Calculated properties

With PBE, we obtain for Re2B3 (space group P63/mmc, No. 194) a compression modulus of 343 GPa. Calculations on Rb7Mn8F23 (space group Amm2, No. 38) with r²SCAN+U yield a compression modulus of 63 GPa. Calculations on Rh3Pd3Sn2Ge (space group P-62m) with r2SCAN yield a compression modulus of 169 GPa. Calculations on Co3Al3Cr2O12 (space group R-3, No. 148) with r²SCAN+U yield a compression modulus of 238 GPa. Calculations on NaTlPo (space group Pnma) with r²SCAN+rVV10 yield a compression modulus of 22 GPa. Calculations on αII-VO(PO4) with r²SCAN+rVV10 yield a compression modulus of 50 GPa. With r2SCAN, we obtain for V4Co2Ni3Si3 (space group C2) a compression modulus of 217 GPa. With r2SCAN, we obtain for ordered Cd0.25Zn0.75S (space group P-43m, No. 215) a compression modulus of 73 GPa. With r2SCAN, we obtain for Zr6CoAl2 (space group P-62m, No. 189) a compression modulus of 110 GPa. Calculations on AgHgBr3 (space group Cm, No. 8) with r²SCAN+rVV10 yield a compression modulus of 26 GPa. Calculations on Mg2B2O5 (space group P-1, No. 2) with r2SCAN yield a compression modulus of 129 GPa. With r2SCAN, we obtain for LiRuGa2 (space group Fm-3m, No. 225) a compression modulus of 132 GPa. Calculations on In2Te4O11 (space group C2/c, No. 15) (treated as non-magnetic) with r2SCAN yield a compression modulus of 45 GPa. With r²SCAN+rVV10, we obtain for Pb2O3 (space group P21/c, No. 14) a compression modulus of 86 GPa. Calculations on KLaTe2 (space group R-3m, No. 166) with r²SCAN+rVV10 yield a compression modulus of 29 GPa. With r²SCAN+rVV10, we obtain for TiAsSe (space group C2/m, No. 12) a compression modulus of 109 GPa. Calculations on CoAlSi (space group I4/mmm, No. 139) with r2SCAN yield a compression modulus of 155 GPa. Calculations on La2O2Te (space group I4/mmm) with r2SCAN yield a compression modulus of 72 GPa. With r2SCAN, we obtain for BaNiVS3 (space group Cmcm, No. 63) (treated as non-magnetic) a compression modulus of 80 GPa. Calculations on MnSiB (space group Cmcm, No. 63) with PBE yield a compression modulus of 207 GPa. Calculations on CrOs3 (space group P63/mmc) with r2SCAN yield a compression modulus of 388 GPa. Calculations on Y3RhIr2Sn3 (space group P-62m, No. 189) (treated as non-magnetic) with r2SCAN yield a compression modulus of 124 GPa. With PBE, we obtain for Zr2ZnGa7 (space group Immm, No. 71) a compression modulus of 87 GPa. Calculations on YPtP (space group P-6m2, No. 187) with r2SCAN yield a compression modulus of 137 GPa. With PBE, we obtain for Lu2O3 (space group Pbcn) a compression modulus of 157 GPa. As measured, Lu2O3 (Ia-3) has a bulk modulus of 161 GPa (powder, sonic resonance). With PBE, we obtain for Li2CuO2 (space group Immm, No. 71) a compression modulus of 90 GPa. With r2SCAN, we obtain for LaCuPb (space group P63/mmc, No. 194) a compression modulus of 66 GPa. Calculations on CrReO4F2 (space group P1, No. 1) with r²SCAN+U yield a compression modulus of 40 GPa. With r2SCAN, we obtain for TiFe2P2 (space group Pnma) a compression modulus of 220 GPa. With r2SCAN, we obtain for EuOs3Si3 (space group I4/mmm, No. 139) a compression modulus of 177 GPa. Calculations on Ta5Ge3 (space group I4/mcm, No. 140) with r2SCAN yield a compression modulus of 215 GPa. With r²SCAN+rVV10, we obtain for Pb2ThKrO4 (space group P4/mmm) a compression modulus of 29 GPa.